Computed values

Task: estimate the HSE06 hybrid DFT result for RbNiO6I in P312.
Answer: volume per atom 15.2 A^3/atom

Task: estimate the DFT (PBEsol) result for Sc2CoAl4Ge2 in I4/mmm.
Answer: volume per atom 16.6 A^3/atom

Q: What does DFT (PBEsol) give for Zn$_{2}$HgCdS$_{4}$ in #6 (remark: doubtful)?
A: The directionally averaged hole effective mass (harmonic mean) is 0.287 m_0.

Task: estimate the DFT (PBEsol) result for CaBaGeS4 in No. 11.
Answer: directionally averaged hole effective mass (harmonic mean) 0.630 m_0 and median optical excitation energy 5.991 eV

Q: What does HISS give for TaAu3 in Fm-3m?
A: The volume per atom is 17.1 A^3/atom.

Q: What does HSE06 hybrid DFT give for Cd$_{6}$SSe$_{4}$Te in #156?
A: The calculated E$_{gap}$ is 0.00 eV.

Q: What does rVV10 give for FePd2Zn in I4/mmm (spins up-up-down-down)?
A: The D(E) averaged from about 0.4 eV below to about 0.4 eV above E$_{F}$ is 0.762 states/eV per atom and the largest atomic spin magnetic moment is 3.103 Bohr magnetons.

Q: What does r2SCAN meta-GGA give for Ga$_{4}$CdSe$_{7}$ in #15?
A: The volume per atom is 26.6 A^3/atom.

Q: What does r²SCAN+D3(BJ) give for SnHf$_{2}$Se$_{6}$ in #162?
A: The length of lattice vector a is 6.545 Å, the unit-cell edge length c is 6.261 Å, the mass density is 6.788 g/cm^3 and the nearest-neighbor distance averaged over all atoms is 2.677 Å.

Task: estimate the r2SCAN meta-GGA result for NiCaO in #131.
Answer: compression modulus 105 GPa

Q: What does DFT (PBEsol) give for NbWCN in P3m1?
A: The D(E) averaged from about 0.2 eV below to about 0.2 eV above E$_{F}$ is 0.454 states/eV per atom.

Q: What does DFT (PBEsol) give for Mg4TaAg5 in P4/mmm?
A: The D(E) averaged from about 0.2 eV below to about 0.2 eV above E$_{F}$ is 0.423 states/eV per atom.

Q: What does PET-OMat-S (machine-learned potential) give for Ni$_{3}$HfSi$_{4}$ in #6 (-4.5% biaxial strain in the (010) plane)?
A: The volume per atom is 13.4 A^3/atom.

Q: What does PET-OMat-S (machine-learned potential) give for Cs2SnIClBr2 in Pm (remark: without LO-TO splitting)?
A: The top zone-centre optical mode is 171 cm⁻¹.

Q: What does r2SCAN meta-GGA give for Cu$_{7}$Ru$_{2}$ in #71?
A: The frequency of the lowest Γ-point optical mode (negative values denote imaginary frequencies) is 50.72 cm⁻¹.

Task: estimate the MS0 result for Ga$_{5}$PtU in #123 (remark: doubtful).
Answer: largest atomic spin magnetic moment 0.697 Bohr magnetons
When it is measured, the ordered moment is 0.25 μB (for U).

Q: What does EV93 give for WCaO$_{4}$ in #88?
A: The median optical excitation energy is 8.480 eV.

Task: estimate the r2SCAN meta-GGA result for Ni$_{3}$Sb$_{2}$ in #72.
Answer: mass density 8.862 g/cm^3, nearest-neighbor distance averaged over all atoms 2.498 Å, length of lattice vector a 6.128 Å, unit-cell edge length b 10.40 Å, unit-cell edge length c 4.936 Å and ⟨d⟩ from the Ni site to its 10 NNs 2.677 Å

Task: estimate the MACE-MPA-0 (machine-learned potential) result for V2NiRu7Si6 in Fmm2 (-1.5% biaxial strain in the (001) plane).
Answer: strain energy per atom 6.417 meV per atom and mean in-plane stress (negative in compression) -5.396 GPa

Task: estimate the PET-OMat-S (machine-learned potential) result for AlRhH6 in R-3m (remark: without LO-TO splitting).
Answer: top zone-centre optical mode 2031 cm⁻¹

Task: estimate the AM05 result for Li$_{2}$IrCd in #139 (remark: doubtful).
Answer: D(E) averaged from about 0.2 eV below to about 0.2 eV above E$_{F}$ 0.389 states/eV per atom and avg. Fermi velocity v$_{F}$ 5.608 10⁵ m/s

Q: What does DFT (PBEsol) give for Ir5Ni in Cmmm (remark: without LO-TO splitting)?
A: The top zone-centre optical mode is 214 cm⁻¹.

Q: What does mBEEF give for ordered Sc$_{0.625}$Ga$_{0.375}$N in #35?
A: The calculated E$_{gap}$ is 1.63 eV.

Q: What does HSE06 hybrid DFT give for GaHfZrC in #156?
A: The calculated E$_{gap}$ is 0.00 eV.

Task: estimate the r2SCAN meta-GGA result for cubic TiCaO$_{3}$ in #221.
Answer: volume per atom 11.5 A^3/atom
Measurements on TiCaO3 (Pnma) find a volume of 11.18 Å³/atom (diffraction).

Q: What does TPSS give for Bi$_{2}$S$_{2}$Te in #139?
A: The calculated E$_{gap}$ is 0.00 eV.

Task: estimate the DFT (PBEsol) result for Fe$_{5}$Sc in #191 (+3% shear strain between [1-100] and [11-20]).
Answer: D(E) averaged from about 0.2 eV below to about 0.2 eV above E$_{F}$ 0.898 states/eV per atom, spin polarization near the Fermi level 1.91 %, largest atomic spin magnetic moment 1.907 Bohr magnetons, strain energy per atom 3.279 meV per atom and shear stress 2.703 GPa

Q: What does mBEEF give for C$_{4}$H$_{6}$I$_{2}$N$_{2}$Zn in #63?
A: The calculated E$_{gap}$ is 4.38 eV.

Task: estimate the DFT (PBEsol) result for Hf$_{2}$CuBiN$_{4}$ in #63.
Answer: mass density 11.26 g/cm^3, nearest-neighbor distance averaged over all atoms 2.074 Å, length of lattice vector a 3.269 Å, unit-cell edge length b 10.89 Å, unit-cell edge length c 11.37 Å and ⟨d⟩ from the Bi site to its 2 NNs 2.299 Å

Q: What does PET-OMat-S (machine-learned potential) give for Ni$_{8}$IrCoNb$_{2}$ in #115 (-0.8% uniaxial strain along [100])?
A: The volume per atom is 12.1 A^3/atom.

Q: What does MS-B86bl give for BaIn2O4 in P21/m?
A: The directionally averaged hole effective mass (harmonic mean) is 1.484 m_0.

Task: estimate the HSE06+D3(BJ) result for C$_{10}$H$_{4}$I$_{2}$N$_{4}$S$_{4}$ in #14.
Answer: calculated E$_{gap}$ 1.60 eV